{"compound": "L12 ZnPt₃", "method": "DFT (PBE)", "cell volume per atom [Å³ per atom]": 15.2, "experiment": "volume = 14.75 Å³/atom (diffraction)"}